Computed values

We ran r2SCAN+rVV10 on Cs2RbBr3 (P4/mmm) and found that its mean atomic volume is 37.1 Å³ per atom.

When ScRh6P4 (P-6m2) is calculated with DFT (r2SCAN), the mean atomic volume is 13.8 Å³ per atom.

We ran r2SCAN+rVV10 on Ca2O(OH)2 (P-3m1) and found that its mean atomic volume is 11.7 Å³ per atom.

When Sc5Ga13 (Cmmm) is calculated with DFT (r2SCAN), the mean atomic volume is 17.1 Å³ per atom.

We ran DFT (PBE) on Ti5CuAs3 (P63/mcm) and found that its mean atomic volume is 15.2 Å³ per atom.

We ran DFT (PBE) on Cr5Pt4Ge (P4/m) and found that its mean atomic volume is 14.3 Å³ per atom.

We ran hybrid DFT (HSE06) on Ca2Os2O7 (Fd-3m) and found that its mean atomic volume is 12.2 Å³ per atom. In experiments on Ca2Os2O7 (Imma), the volume is 12.22 Å³/atom (diffraction).

We ran DFT (r2SCAN) on CsPH2 (Amm2) and found that its mean atomic volume is 22.5 Å³ per atom.

We ran DFT (r2SCAN) on CuMn4Ge3O12 (P1) and found that its mean atomic volume is 10.2 Å³ per atom.

We ran r2SCAN+rVV10 on KAgCl2 (I41/amd) and found that its mean atomic volume is 25.4 Å³ per atom.

We ran HSEsol on SnTaSe2 (P63/mmc) and found that its mean atomic volume is 22.6 Å³ per atom.

When RbKSrWO5 (P4/nmm) is calculated with DFT (r2SCAN), the mean atomic volume is 16.9 Å³ per atom.

When SiO2 (P21) is calculated with DFT (r2SCAN), the mean atomic volume is 16.2 Å³ per atom. Experimentally, SiO2 (P3121) has a volume of 12.62 Å³/atom (diffraction).

When FeCrO(PO4) (C2/c) is calculated with r2SCAN+U, the mean atomic volume is 11.0 Å³ per atom.

When Cr(OH)S (I41md) is calculated with DFT (PBE), the mean atomic volume is 12.5 Å³ per atom.

When RbNaIrO4 (Cm) is calculated with DFT (r2SCAN), the mean atomic volume is 17.3 Å³ per atom.

When MgZr(PO4)2·4H2O (P-1) is calculated with r2SCAN+rVV10, the mean atomic volume is 9.6 Å³ per atom. When it is measured, the volume is 9.85 Å³/atom (diffraction).

When KCdInSb2 (I-4m2) is calculated with HSEsol, the mean atomic volume is 32.0 Å³ per atom.

We ran DFT (PBE) on TbPdCu4 (F-43m) and found that its mean atomic volume is 14.9 Å³ per atom.

When La2CeAs3 (P-3m1) is calculated with DFT (r2SCAN), the mean atomic volume is 29.2 Å³ per atom.

We ran DFT (r2SCAN) on LiPb (R-3m) and found that its mean atomic volume is 23.5 Å³ per atom. Measurements on LiPb (R-3m) find a volume of 22.21 Å³/atom (diffraction).

When Y2CF2 (P-3m1) is calculated with r2SCAN+rVV10, the mean atomic volume is 14.6 Å³ per atom.

When K2MnS2 (Ibam) is calculated with hybrid DFT (HSE06), the mean atomic volume is 27.3 Å³ per atom. In the lab, it shows a volume of 27.06 Å³/atom (diffraction).

We ran DFT (r2SCAN) on AcGeO2N (P21) and found that its mean atomic volume is 16.1 Å³ per atom.